A film, in (110) orientation, of CdO (cadmium monoxide) (about 9 Å thick, with Cu for the outermost Cd) was studied in DFT (r2SCAN) (remark: doubtful), where its CBM depth below vacuum equals 5.68 eV.
The (010) surface of MgCdZn2O4 [Amm2] (7.9 Å film) was studied in DFT (LDA), where its CBM depth below vacuum equals 5.81 eV.
the trigonal CaMg<sub>2</sub>Bi<sub>2</sub> (11-20) surface [P-3m1] (9.5 Å film) was studied in DFT (PBE), where its CBM depth below vacuum equals 3.42 eV.
Within DFT (PBEsol), the (1 0 0) surface plane of monoclinic YNbO<sub>4</sub> (yttrium orthoniobate) [P2<sub>1</sub>] (5.1 Å film) is found to have a CBM depth below vacuum of 4.01 eV.
Within revPBE, the (1 1 0) surface plane of NaCl (common salt) (7.9 Å film) is found to have a CBM depth below vacuum of 1.71 eV. Experiment gives NaCl (Fm-3m) an electron affinity of 0.8 eV (published photoelectric threshold minus luminescence-excitation gap).
The (0 0 1) surface plane of hübnerite (manganese tungsten oxide) (7.5 Å film) was studied in DFT (r2SCAN), where its CBM depth below vacuum equals 4.27 eV.
Within DFT (PBE), a sheet of BiSbTe3 is found to have a CBM depth below vacuum of 4.16 eV.
Within DFT (PBE), the orthorhombic GeSiO<sub>4</sub> (1 0 0) surface [Pmn2<sub>1</sub>] (8.3 Å film) is found to have a CBM depth below vacuum of 5.68 eV.
Within SCAN, the trigonal Al<sub>3</sub>PAs<sub>2</sub> (11-20) surface [P3m1] (8.0 Å film) is found to have a CBM depth below vacuum of 4.24 eV.
the wurtzite magnesium monoxide (10-10) surface [P6<sub>3</sub>mc] (8.6 Å film) was studied in hybrid DFT (HSE06), where its CBM depth below vacuum equals 2.23 eV. In the lab, MgO (Fm-3m) shows an electron affinity of 1 eV.
the tetragonal BeZnO<sub>2</sub> (1 1 0) surface [I-42d] (4.6 Å film) was studied in DFT (PBE), where its CBM depth below vacuum equals 3.51 eV.
Within HSE06@PBE, the monoclinic Ga<sub>3</sub>AlN<sub>4</sub> (0 1 0) surface [Cm] (6.3 Å film) is found to have a CBM depth below vacuum of 3.46 eV.